| crystal | space group | system | theory | remark | result | experimental value |
|---|---|---|---|---|---|---|
| PtCu | P4/mmm, tetragonal | cell parameters taken from PtPd | r²SCAN | - | N(E) within ~0.2 eV of EF 0.915 states/eV per atom; average band velocity magnitude at EF 3.990 10⁵ m/s; Drude plasma energy ħω_p averaged over directions 6.377 eV; intraband plasma frequency ωp (E ∥ ab) 6.927 eV; Drude plasma frequency for light polarized along c 5.104 eV; ⟨ρλ⟩ (orientational average) 8.096 10⁻¹⁶ Ω m² | - |
| Nb2OsNiSn2 | I-42d | - | r²SCAN | without LO-TO splitting | ω_max(Γ) 254 1/cm | - |
| antifluorite Mg2Si | - | -3.6% strain applied along the [001] axis | r²SCAN | - | average volume per atom 20.6 A^3/atom | unstrained Mg2Si (Fm-3m): volume 21.22 Å³/atom (diffraction) |
| PtS | P42/mmc | - | PET-OMat-S (machine-learned potential) | - | average volume per atom 19.0 A^3/atom | volume 18.36 Å³/atom (diffraction) |
| SrAl4O7 | C2/c, monoclinic | - | r²SCAN | - | smallest first-neighbour distance of strontium 2.525 Å; longest Sr–neighbour distance in the first coordination sphere 2.807 Å | - |
| CaAg2Se2 | P-3m1, trigonal | cell parameters taken from SrAg2Se2 | vdW-DF-C09 | - | theoretical minimum direct band gap 0.574 eV | - |
| SrCaZnAs2 | Cmc21, orthorhombic | - | PBEsol | - | bulk modulus B0 49 GPa | - |
| Sc6AlN7 | I4/mmm, tetragonal | - | r²SCAN | without LO-TO splitting | ω_max(Γ) 810 1/cm | - |
| ordered Y2Al0.5Ga0.5N3 | C2/m, monoclinic | - | r²SCAN | - | E_f -1.38 eV atom⁻¹ | - |
| BP | P-6m2, hexagonal | - | HISS | - | theoretical band gap Eg 1.29 eV | BP (F-43m): band gap 2.0 eV (300 K) |
| InAl3P3As | P3m1 | - | GFN1-xTB (tight binding) | - | average volume per atom 22.7 A^3/atom | - |
| Sc4La3GaO12 | P-1 | - | optB88-vdW | doubtful: it includes the strain energy of another functional's geometry | E_f -3.43 eV atom⁻¹ | - |